Computed values

Task: estimate the DFT-r2SCAN result for Sn4Ge6SiC (Cm).
Answer: transverse speed of sound in a polycrystal 2.820 km/s and elastic Debye temperature 322.4 K

Q: What does vdW-DF2 give for the (100) surface plane of Mg₄NiO₅ (C2/m) (film 4.3 angstroms in thickness)?
A: The largest spin moment on one atom is 0.885 μB.

Task: estimate the r2SCAN+rVV10 result for W incorporated on the vanadium sublattice in Ni₉Sc₂V (P4/mmm) (substituted fraction x = 1/4).
Answer: substitution energy 0.50 eV

Q: What does MACE-MPA-0 (machine-learned potential) give for Mn substituting for Hf in HfCu2 (I4/mmm) (1 in 9)?
A: The substitution energy is 0.92 eV.

Q: What does DFT-PBEsol give for Hf3Zr3AuSb2 (P31m)?
A: The density of states within about 0.4 eV of the Fermi level is 0.627 states/eV per atom.

Task: estimate the BEEF-vdW result for Ag₂CdS₄Si (Pmn2₁).
Answer: calculated widest gap near the Fermi level 1.229 eV and calculated gap between filled and empty levels 1.229 eV
In the lab, Ag2CdS4Si (Pmn21) shows a band gap of 2.56 eV (powder, diffuse reflectance).

Task: estimate the DFT-PBEsol result for a neutral Sc-on-Ga antisite in Sc3Rh2PdGa3 (P31m) (27-atom cell).
Answer: density of states within about 0.4 eV of the Fermi level 0.647 states/eV per atom

Task: estimate the sX-LDA result for Cd substituting for Ga (site 2 of 4) in In2Ga4P5As (P3m1) (1 in 16) (remark: doubtful).
Answer: net spin moment of the cell 0.000 μB and largest spin moment on one atom 0.000 μB

Task: estimate the DFT-r2SCAN result for calcium orthosilicate (Ca₂SiO₄) (C2/c).
Answer: volume 13.5 Å³ per atom
Measurements on Ca2SiO4 (P21/c) find a volume of 12.24 Å³/atom (diffraction).

Task: estimate the DFT-r2SCAN result for the (100) surface plane of MoPt₄Rh₄ (I4/mmm) (film 8.2 angstroms in thickness).
Answer: surface energy 2.54 J/m²

Task: estimate the WC result for Al incorporated on the Zn sublattice in Li₂SiZn (P-3m1) (substituted fraction x = 1/18) (remark: doubtful: it includes the strain energy of another functional's geometry).
Answer: substitution energy 0.31 eV

Q: What does PBEsol+DMFT give for In₆Pt₇RhSc₂ (Pm)?
A: The largest lasting moment of a d shell in the paramagnet is 0.065 μB, the largest instantaneous moment of a d shell is 1.137 μB and the mass enhancement of the quasiparticles is 1.018.